First-principles data

Calculations on ClO2Rb (Cmcm) with HSE06+BSE yield a lowest direct exciton binding energy of 3.410 eV and an E_opt (first bright exciton) of 3.799 eV. As measured, Ga2O3 (C2/m) has a volume of 10.44 Å³/atom (273 K, diffraction). With DFT (PBEsol), we obtain for Ga2O3 (R-3) a cell volume per atom of 10.2 Å3/atom. Calculations on GaNi2Ti3 (P4/mmm) with AM05+SOC yield a DOS near EF (about ±0.2 eV) of 1.094 states/eV per atom. In experiments on Mg2O4Si (Pnma) at ambient pressure, the volume is 10.34 Å³/atom (diffraction). With DFT (r2SCAN), we obtain for Mg2O4Si (I-42d) (1.5 GPa) a cell volume per atom of 10.8 Å3/atom. With PET-MAD-S 1.6 (machine-learned potential), we obtain for CdN2Si (I-42d) a cell volume per atom of 11.8 Å3/atom. With DFT (r2SCAN), we obtain for GeSi2Sn2 (R-3m) (under biaxial strain of -1.6% in the (0001) plane) a strain perpendicular to the (0001) plane of 0.758 %. With r2SCAN+D4, we obtain for GaIn3Mg2O8 (R-3m) a me* of 0.28 m₀. With BEEF-vdW, we obtain for ScZn3 (Fm-3m) a DOS near EF (about ±0.2 eV) of 0.336 states/eV per atom and an average vF of 7.251 10⁵ m/s.